Simulation summary

[r2SCAN+U] Cu₂Mn₃O₈ (C2/m, No. 12): highest phonon frequency ω_max = 707 cm-1, highest LO phonon frequency at Γ = 700 cm-1, arithmetic mean of the phonon frequencies = 403 cm-1, Debye temperature from the mean phonon frequency = 774 K, largest gap in the vibrational density of states (VDOS) = 0 cm-1, ZPE = 75.0 meV per atom
[r²SCAN] Hf₂N₂O (I4/mmm, No. 139): highest phonon frequency ω_max = 952 cm-1, highest LO phonon frequency at Γ = 952 cm-1, arithmetic mean of the phonon frequencies = 368 cm-1, Debye temperature from the mean phonon frequency = 706 K, largest gap in the vibrational density of states (VDOS) = 36 cm-1, ZPE = 68.5 meV per atom
[r²SCAN] half-Heusler CoSbTi: highest phonon frequency ω_max = 329 cm-1, highest LO phonon frequency at Γ = 329 cm-1, arithmetic mean of the phonon frequencies = 211 cm-1, Debye temperature from the mean phonon frequency = 404 K, largest gap in the vibrational density of states (VDOS) = 22 cm-1, ZPE = 39.2 meV per atom [experiment: Debye temperature 416 K (polycrystal, from elastic constants, from speeds of sound)]
[r2SCAN+U] CoF₅Y (C2/c, No. 15): highest phonon frequency ω_max = 626 cm-1, highest LO phonon frequency at Γ = 626 cm-1, arithmetic mean of the phonon frequencies = 255 cm-1, Debye temperature from the mean phonon frequency = 489 K, largest gap in the vibrational density of states (VDOS) = 0 cm-1, ZPE = 47.4 meV per atom
[r²SCAN] AlN₂Zr₃ (P6₃/mmc, No. 194): highest phonon frequency ω_max = 520 cm-1, arithmetic mean of the phonon frequencies = 293 cm-1, Debye temperature from the mean phonon frequency = 562 K, largest gap in the vibrational density of states (VDOS) = 112 cm-1, ZPE = 54.5 meV per atom, c_V(298 K) = 0.378 J g⁻¹ K⁻¹
[r2SCAN+U] Cr₃O₄ (I4₁/amd, No. 141): highest phonon frequency ω_max = 664 cm-1, highest LO phonon frequency at Γ = 657 cm-1, arithmetic mean of the phonon frequencies = 389 cm-1, Debye temperature from the mean phonon frequency = 746 K, largest gap in the vibrational density of states (VDOS) = 0 cm-1, ZPE = 72.3 meV per atom
[r2SCAN+rVV10] BaN (C2/m, No. 12) (remark: may be too low, without LO-TO splitting): highest phonon frequency ω_max = 1494 cm-1
[r2SCAN+rVV10] Ba2P7I (P21/m): highest phonon frequency ω_max = 474 cm-1, arithmetic mean of the phonon frequencies = 220 cm-1, Debye temperature from the mean phonon frequency = 421 K, largest gap in the vibrational density of states (VDOS) = 64 cm-1, ZPE = 40.8 meV per atom, c_V(298 K) = 0.356 J g⁻¹ K⁻¹
[r2SCAN+U] Ge₂NaO₆V (C2/c, No. 15): highest phonon frequency ω_max = 924 cm-1, highest LO phonon frequency at Γ = 923 cm-1, arithmetic mean of the phonon frequencies = 392 cm-1, Debye temperature from the mean phonon frequency = 753 K, largest gap in the vibrational density of states (VDOS) = 169 cm-1, ZPE = 73.0 meV per atom
[r2SCAN+rVV10] Mg3HgSe4 (P-43m): highest phonon frequency ω_max = 329 cm-1, highest LO phonon frequency at Γ = 329 cm-1, arithmetic mean of the phonon frequencies = 170 cm-1, Debye temperature from the mean phonon frequency = 326 K, largest gap in the vibrational density of states (VDOS) = 89 cm-1, ZPE = 31.6 meV per atom
[r²SCAN] Ag₂Li₂S₄Ti (I4̄2m, No. 121): highest phonon frequency ω_max = 445 cm-1, highest LO phonon frequency at Γ = 445 cm-1, arithmetic mean of the phonon frequencies = 215 cm-1, Debye temperature from the mean phonon frequency = 413 K, largest gap in the vibrational density of states (VDOS) = 24 cm-1, ZPE = 40.0 meV per atom
[r2SCAN+U] LuMoO₄ (C2/c, No. 15): highest phonon frequency ω_max = 840 cm-1, highest LO phonon frequency at Γ = 822 cm-1, arithmetic mean of the phonon frequencies = 363 cm-1, Debye temperature from the mean phonon frequency = 696 K, largest gap in the vibrational density of states (VDOS) = 14 cm-1, ZPE = 67.5 meV per atom
[r²SCAN] CaPdAsO6 (P312) (remark: may be too low, without LO-TO splitting): highest phonon frequency ω_max = 699 cm-1
[r²SCAN] InLiO₄Si olivine: highest phonon frequency ω_max = 1070 cm-1, highest LO phonon frequency at Γ = 1070 cm-1, arithmetic mean of the phonon frequencies = 431 cm-1, Debye temperature from the mean phonon frequency = 827 K, largest gap in the vibrational density of states (VDOS) = 160 cm-1, ZPE = 80.2 meV per atom
[r²SCAN] TlBS2 (R-3m): highest phonon frequency ω_max = 744 cm-1, highest LO phonon frequency at Γ = 744 cm-1, arithmetic mean of the phonon frequencies = 295 cm-1, Debye temperature from the mean phonon frequency = 566 K, largest gap in the vibrational density of states (VDOS) = 136 cm-1, ZPE = 54.9 meV per atom
[r2SCAN+rVV10] Al₂BaS₄ (Cccm, No. 66): highest phonon frequency ω_max = 524 cm-1, arithmetic mean of the phonon frequencies = 248 cm-1, Debye temperature from the mean phonon frequency = 477 K, largest gap in the vibrational density of states (VDOS) = 21 cm-1, ZPE = 46.2 meV per atom, c_V(298 K) = 0.472 J g⁻¹ K⁻¹
[r2SCAN+rVV10] F₂OTi (C222₁, No. 20): highest phonon frequency ω_max = 1031 cm-1, highest LO phonon frequency at Γ = 1031 cm-1, arithmetic mean of the phonon frequencies = 352 cm-1, Debye temperature from the mean phonon frequency = 675 K, largest gap in the vibrational density of states (VDOS) = 0 cm-1, ZPE = 65.4 meV per atom
[r2SCAN+rVV10] FeMnS₂ (P4̄m2, No. 115) (remark: may be too low, without LO-TO splitting): highest phonon frequency ω_max = 346 cm-1
[r²SCAN] Cu₂InMnS₄ (I4̄2m, No. 121): highest phonon frequency ω_max = 343 cm-1, arithmetic mean of the phonon frequencies = 197 cm-1, Debye temperature from the mean phonon frequency = 378 K, largest gap in the vibrational density of states (VDOS) = 73 cm-1, ZPE = 36.6 meV per atom, c_V(298 K) = 0.429 J g⁻¹ K⁻¹
[r2SCAN+U] BaMn₂O₉P₂ (C2, No. 5): highest phonon frequency ω_max = 1155 cm-1, highest LO phonon frequency at Γ = 1155 cm-1, arithmetic mean of the phonon frequencies = 453 cm-1, Debye temperature from the mean phonon frequency = 870 K, largest gap in the vibrational density of states (VDOS) = 232 cm-1, ZPE = 84.3 meV per atom
[r²SCAN] Si₃Ti₅ (I4/mcm, No. 140): highest phonon frequency ω_max = 458 cm-1, arithmetic mean of the phonon frequencies = 264 cm-1, Debye temperature from the mean phonon frequency = 506 K, largest gap in the vibrational density of states (VDOS) = 35 cm-1, ZPE = 49.0 meV per atom, c_V(298 K) = 0.534 J g⁻¹ K⁻¹ [experiment: Si3Ti5 (P63/mcm): Debye temperature 506 K]
[r2SCAN+rVV10] P₂SeSr₄ (Fd3̄m, No. 227): highest phonon frequency ω_max = 282 cm-1, arithmetic mean of the phonon frequencies = 141 cm-1, Debye temperature from the mean phonon frequency = 270 K, largest gap in the vibrational density of states (VDOS) = 20 cm-1, ZPE = 26.2 meV per atom, c_V(298 K) = 0.339 J g⁻¹ K⁻¹
[r²SCAN] Sr10MgRu4O20 (I4/m): highest phonon frequency ω_max = 933 cm-1, highest LO phonon frequency at Γ = 933 cm-1, arithmetic mean of the phonon frequencies = 298 cm-1, Debye temperature from the mean phonon frequency = 572 K, largest gap in the vibrational density of states (VDOS) = 18 cm-1, ZPE = 55.5 meV per atom
[r²SCAN] B₁₂Ga₃IK₃S₁₂Sm (P6₃22, No. 182): highest phonon frequency ω_max = 1011 cm-1, highest LO phonon frequency at Γ = 1011 cm-1, arithmetic mean of the phonon frequencies = 404 cm-1, Debye temperature from the mean phonon frequency = 776 K, largest gap in the vibrational density of states (VDOS) = 93 cm-1, ZPE = 75.2 meV per atom